Simulation summary

Measurements on unstrained PdRb2C2 (P-3m1) find a = 5.323, c = 5.299 Å (4 K, neutron powder diffraction).
Task: estimate the GGA-PBE result for trigonal PdRb$_2$C$_2$ [P-3m1] ((0001) biaxial strain, ε$_∥$ = -0.75%).
Answer: unit cell dimension a 5.415 angstrom and c-axis lattice parameter 5.302 angstrom